Benchmark for Bi6Cu3S10I (Pnma)

Volume: calculated: SCAN 24.05 Å³/atom; AM05 23.48 Å³/atom; PBE 24.68 Å³/atom; r²SCAN 24.2 Å³/atom; HSE06 24.25 Å³/atom; r2SCAN+rVV10 23.65 Å³/atom; PBE0 24.24 Å³/atom; rev-vdW-DF2 23.91 Å³/atom; vdW-DF-cx 23.32 Å³/atom; LDA 22.47 Å³/atom; PBE+D3 23.23 Å³/atom; r2SCAN-L 24.33 Å³/atom; PBEsol 23.13 Å³/atom; r2SCAN+D4 23.75 Å³/atom | experiment: 23.98 Å³/atom (296 K, diffraction)